Calculated properties

Experiment gives Ag (P63/mmc) a volume of 17.81 Å³/atom (diffraction). Calculations on hcp Ag in P6_3/mmc, no. 194 (started as hcp) with PET-OMAD-S (machine-learned potential) yield a V/N of 16.6 Å^3/atom. Calculations on HfSnS4 in I-4 with PBE (remark: doubtful: it relaxed to a cell whose proportions differ from the given one's by over 8%) yield a V/N of 31.9 Å^3/atom. When Na2HgO2 (I4/mmm) is measured, the volume is 15.49 Å³/atom (diffraction). With LDA, we obtain for the sodium mercury oxide Na2HgO2 in I4/mmm, no. 139 a V/N of 14.4 Å^3/atom. With LDA, we obtain for the vanadium sulfide V3S2 in R32, no. 155 a V/N of 13.6 Å^3/atom. In experiments on HgSe (F-43m) at ambient pressure, the volume is 28.15 Å³/atom (diffraction). With r2SCAN, we obtain for tiemannite (HgSe) (at 2 GPa) a V/N of 28.6 Å^3/atom. Calculations on intermetallic NiAgCu2 in P4/mmm, no. 123 with r2SCAN yield a V/N of 12.6 Å^3/atom. Calculations on SnPb2S2Se in I4/mmm, no. 139 with PBE yield a V/N of 27.5 Å^3/atom. Calculations on ordered Cd0.5Hg0.5S in P3m1, no. 156 with PET-OMAD-S (machine-learned potential) yield a V/N of 25.0 Å^3/atom. As measured, unstrained TaN (P-6m2) has a volume of 10.78 Å³/atom (diffraction). Calculations on WC-type TaN (+4.5% uniaxial strain along [0001]) with LDA yield a V/N of 10.7 Å^3/atom. Experiment gives unstrained ZrRu (Pm-3m) a volume of 17.21 Å³/atom (diffraction). With PET-MAD-S 1.6 (machine-learned potential), we obtain for B2 ZrRu (-3% biaxial strain in the (001) plane) a V/N of 16.7 Å^3/atom. With PBEsol, we obtain for TiSiC2 in P3m1, no. 156 (+1% uniaxial strain along [1-100]) a V/N of 11.5 Å^3/atom. Experiment gives PbSe (Fm-3m) a volume of 28.71 Å³/atom (diffraction). With LDA, we obtain for rocksalt PbSe in Fm-3m, no. 225 a V/N of 27.7 Å^3/atom. With LDA, we obtain for the lanthanum nickel silicide LaNi2Si2 in I4/mmm, no. 139 a V/N of 15.5 Å^3/atom. With MACE-MPA-0 (machine-learned potential), we obtain for intermetallic BaLi5 in P6/mmm, no. 191 a V/N of 28.7 Å^3/atom. Experimentally, ZnO (P63mc) at ambient pressure has a volume of 11.90 Å³/atom (293 K, diffraction). With PET-MAD-S 1.6+D3(BJ) (machine-learned potential), we obtain for B3 ZnO (at 4 GPa) a V/N of 11.4 Å^3/atom. When ZnSe (F-43m) is measured, the volume is 22.76 Å³/atom (diffraction). Calculations on ZnSe in P63/mmc with LAK yield a V/N of 19.8 Å^3/atom.